Simulation summary

We ran DFT (r2SCAN) on monoclinic ordered K0.5Na0.5HS in Pm, monoclinic (remark: without LO-TO splitting) and found that its top zone-centre optical mode is 2652 cm-1. When alpha-tin (pressure: 1.5 GPa) is calculated with DFT (LDA) (remark: without LO-TO splitting), the top zone-centre optical mode is 195 cm-1. In the lab, Sn (diamond cubic (alpha-Sn), Fd-3m) shows a highest zone-centre phonon of 198 cm⁻¹ (film, 300 K, Raman spectroscopy). We ran AM05 on cubic cesium lithium chromate in F-43m, cubic (remark: without LO-TO splitting) and found that its top zone-centre optical mode is 951 cm-1. When rhombohedral ordered Cd0.4Zn0.6S0.6Se0.4 in R3m, rhombohedral is calculated with Stillinger-Weber (force field) (remark: without LO-TO splitting), the top zone-centre optical mode is 445 cm-1. We ran DFT (PBEsol) on Li2PNO2 in Cmc21 (+1% biaxial strain in the (010) plane) (remark: without LO-TO splitting) and found that its top zone-centre optical mode is 1078 cm-1. When rhombohedral ordered CdSn0.5Ge0.5O3 in R3, rhombohedral is calculated with DFT (PBE) (remark: without LO-TO splitting), the top zone-centre optical mode is 667 cm-1. When tetragonal ordered Sc0.6In0.4N in I4/mmm, tetragonal (-3% (001) biaxial strain, out-of-plane dimension fixed) is calculated with PET-OMat-S (machine-learned potential) (remark: without LO-TO splitting), the top zone-centre optical mode is 613 cm-1. We ran DFT (PBE) on tetragonal Au2CuAg in P4/mmm, tetragonal (remark: without LO-TO splitting) and found that its top zone-centre optical mode is 182 cm-1. When cubic Zn2ScAu in Fm-3m, cubic (in the unit cell of AuAgZn2) is calculated with PET-MAD-S 1.6 (machine-learned potential) (remark: without LO-TO splitting), the top zone-centre optical mode is 266 cm-1. When trigonal Al2InP3 in P3m1, trigonal (-3.6% isotropic strain within the (0001) plane) is calculated with DFT (r2SCAN) (remark: without LO-TO splitting), the top zone-centre optical mode is 463 cm-1. When trigonal ordered In0.25Al0.75N in P3m1, trigonal (pressure: 5 GPa) is calculated with DFT (PBEsol) (remark: without LO-TO splitting), the top zone-centre optical mode is 832 cm-1. We ran optB88-vdW on CsCl-type RuSi in Pm-3m (+2% biaxial strain in the (001) plane, other dimensions held) (remark: without LO-TO splitting) and found that its top zone-centre optical mode is 160 cm-1.